Calculated properties

We ran PBEsol on CaYB3C2 (Amm2) and found that its cell volume per atom is 12 Å³ per atom.
We ran r2SCAN+rVV10 on 1T-tantalum disulfide and found that its flat-surface absorptance averaged over the solar spectrum is 55 %, its LSPR quality factor −ε′/ε″ (λ = 633 nm) is 0.12 and its reflectance R at λ = 633 nm is 45 %.
We ran r2SCAN on MgZrPt2 (Fm-3m) and found that its theoretical density is 12.13 g/cc, its signed distance to the hull of all other phases (positive above) is 25 meV/atom, its atomization energy per atom is 5.72 eV per atom and its density of states at the Fermi energy is 0.50 per eV per atom.
We ran r2SCAN on LiSr2PdH5 (Pmmm) and found that its intrinsic (phonon-limited) resistivity along the easy transport direction at 300 K is 37.83 μΩ-cm, its maximum-to-minimum directional resistivity ratio is 3.71, its Ziman resistivity ρ_e-ph at T = 77 K (r²SCAN) is 4.23 μΩ-cm, its temperature coefficient of the phonon-limited resistivity at 300 K in r2SCAN is 0.539 % per K, its Drude relaxation time at 300 K (r2SCAN) is 9.6 fs and its r2SCAN plasma frequency is 3.08 eV.
We ran a calculation of effective masses (r2SCAN on HSE06's structure, without spin-orbit coupling) on Ra2LaTaO6 (R-3) and found that its average effective mass of holes is 3.16 m0, its conduction-band density of states effective mass is 2.51 m0, its minimum directional electron effective mass is 0.72 m0, its electron effective mass in the heaviest direction is 0.72 m0, its energy separation to the next conduction band at the CBM is 1.62 eV and its DOS effective mass m_d* for holes is 12.00 m0.
When LaB2N3 (Fdd2) is calculated with r2SCAN, the cell volume per atom is 13 Å³ per atom.
When Li2UMo2O10 (P-1) is measured, the formation enthalpy is -3456 kJ/mol (powder, 298 K, HF solution calorimetry). We ran r2SCAN on Li2UMo2O10 (P-1) and found that its heat of formation is -2.5 eV per atom.
When ErInTe2 (R-3m) is calculated with PBEsol, the isochoric thermal pressure coefficient γ_V at 300 K calculated with PBEsol is 1.98 MPa/K and the adiabatic temperature rise per unit pressure at 300 K (PBEsol) is 13.6 K/GPa.
In experiments on Cs2SeCl6 (Fm-3m), the volume is 30.00 Å³/atom (diffraction). We ran self-consistent phonons (a learned potential corrected by PBEsol, on DFT's structure as the potential relaxed it when warm) on cesium hexachloroselenate (Fm-3m) and found that its average atomic volume at 300 K calculated within SCPH on a PBEsol-corrected potential is 31.78 Å³ per atom and its σ^A(300 K) from SCPH with the geometry optimized by a PBEsol-corrected ML potential is 0.29.
When LiTbW2O8 (P2) is calculated with r2SCAN (remark: without LO-TO splitting), the highest Γ-point phonon frequency is 923 cm-1.
We ran r2SCAN+rVV10 on In2P2S6 (R3) and found that its heat of formation is -0.4 eV per atom.
We ran r2SCAN, of the electrons alone on lanthanum copper oxysulfide (P4/nmm) and found that its optical anisotropy Δn is 0.200 and its index of refraction (n) is 2.589.
We ran HSE06 on CsBeNbO4 (F-43m) and found that its calculated smallest valence-to-conduction band separation at the same k-point is 5.95 eV.
When vacancy-ordered double perovskite rubidium hexabromostannate is calculated with r2SCAN+rVV10, the lowest exciton binding energy including phonon screening is 0.2091 eV, the ground-state exciton radius with lattice screening is 7.4 Å, the energy below which phonons contribute 90% of the ionic screening is 29 meV, the fraction of the lowest exciton's binding energy lost to lattice screening is 30 % and the ratio of direct exciton binding energy to highest polar phonon energy is 7.14.
We ran r2SCAN on Rh6CdAs4 (P-6m2) and found that its heat of formation is -0.5 eV per atom.
We ran PBEsol on Pt4SiH2 (Cmmm) and found that its magnetic moment is 0.0 μ_B/atom.
Experiment gives AgZn (Pm-3m) a formation enthalpy of -13 kJ/mol. We ran r2SCAN on β′-AgZn (Pm-3m) and found that its heat of formation is 0.0 eV per atom.
We ran r2SCAN on Sb5Te4 (C2/m) and found that its flat-surface absorptance averaged over the solar spectrum is 38 %, its LSPR quality factor −ε′/ε″ (λ = 633 nm) is 0.00, its reflectance R at λ = 633 nm is 60 %, its T_vis (daylight, 10 nm thick film) is 12 %, its 633 nm reflectivity contrast between light polarizations is 18 points and its ratio of the second-largest to the largest principal plasma energy is 0.34.
We ran HSE06, on the structure from r2SCAN on magnesium hydride (P-3m1) and found that its optical dielectric constant ε_∞ calculated with HSE06 is 3.08.
We ran r2SCAN on Pb2DyTaO6 (R3) and found that its cell volume per atom is 15 Å³ per atom.
When Sc4ZrRe2C7 (Cmmm) is calculated with r2SCAN+rVV10, the heat of formation is -0.6 eV per atom.
When TiS2 (P-3m1) is measured, the density is 3.22 g/cm³ (approximate). We ran vdW-DF3-opt2 on titanium disulfide (R-3m) and found that its theoretical density is 3.20 g/cc, its signed distance to the hull of all other phases (positive above) is 15 meV/atom and its density of states at the Fermi energy is 0.13 per eV per atom.
We ran r2SCAN on Zr4P3Te (P6_3/mmc) and found that its modulus of volume elasticity is 125 GPa, its shear modulus is 73 GPa and its Young's modulus E is 183 GPa.
We ran r2SCAN+rVV10 on chromium sulfide bromide (Pmmn) and found that its conduction-band density of states effective mass is 3.46 m0, its minimum directional electron effective mass is 0.23 m0, its electron effective mass in the heaviest direction is 33.29 m0, its energy separation to the next conduction band at the CBM is 0.00 eV, its DOS effective mass m_d* for holes is 0.87 m0 and its lowest hole effective mass in any crystal direction is 0.50 m0.
We ran r2SCAN+rVV10 on Pt7Cu2AgAlO2 (R3m) and found that its theoretical density is 15.93 g/cc, its signed distance to the hull of all other phases (positive above) is 68 meV/atom, its atomization energy per atom is 5.62 eV per atom and its density of states at the Fermi energy is 0.85 per eV per atom.
When Ca2HfP2Br2 (R-3m) is calculated with r2SCAN+rVV10, the cell volume per atom is 25 Å³ per atom.
When Ti4AlSiC2 (P-6m2) (wavelength: 532, thickness: 10) is calculated with PBEsol, the chroma C* is 0.00, the flat-surface absorptance averaged over the solar spectrum is 47 %, the T_vis (daylight, 10 nm thick film) is 27 %, the spectral bandwidth of optical hyperbolicity is 0.00 eV and the 532 nm reflectivity contrast between light polarizations is 2 points.
When CaCd3In4 (P4/mmm) is calculated with PBE, the heat of formation is -0.1 eV per atom.
When CsCoTiO4 (P2_1/m) is calculated with r2SCAN+rVV10, the magnetic moment is 0.0 μ_B/atom.
We ran r2SCAN on CsScSn (P63/mmc) and found that its theoretical density is 3.64 g/cc, its atomization energy per atom is 2.72 eV per atom and its density of states at the Fermi energy is 0.042 per eV per atom.
When Pr2PtSi3 (P6/mmm) is calculated with r2SCAN+rVV10, the plasma frequency maximized over polarization directions is 3.40 eV and the plasma frequency anisotropy (ω_p,max − ω_p,min) is 0.04 eV.
When NbSbS2 (P-6m2) (wavelength: 633, thickness: 10) is calculated with r2SCAN, the chroma C* is 6, the flat-surface absorptance averaged over the solar spectrum is 45 %, the T_vis (daylight, 10 nm thick film) is 31 %, the spectral bandwidth of optical hyperbolicity is 0.87 eV and the 633 nm reflectivity contrast between light polarizations is 5 points.